formula, symmetry, method, volume [Å3/atom], measured
triclinic BaAl2GeSe6, #1, HSEsol, 26.2, -
(SeO2)(Cl2)2, Fdd2, r2SCAN+D4, 23.9, -
CrF3, Fd-3m, r2SCAN+U, 16.4, -
tetragonal LaAlO3, #140, DFT (PBE), 11.2, LaAlO3 (Pm-3m): volume = 11.08 Å³/atom (diffraction)
tetragonal Ag2ZrF8, #97, DFT (r2SCAN), 14.5, -
tetragonal NaAlS2, #122, HSEsol, 22.2, -
Co2(AsO4)Cl, I41/amd, r2SCAN+U, 13.9, Co2(AsO4)Cl (P21/m): volume = 13.98 Å³/atom (diffraction)
B2Se2S, Cmcm, HSE06+D3, 19.6, -
tetragonal ScReGa, #129, DFT (PBE), 17.6, -
tetragonal CeIr4Al4, #129, DFT (r2SCAN), 16.1, -
MnHfO4, P2/c, r2SCAN+U, 10.3, -
tetragonal LiMnCo4Si2, #141, DFT (r2SCAN), 10.4, -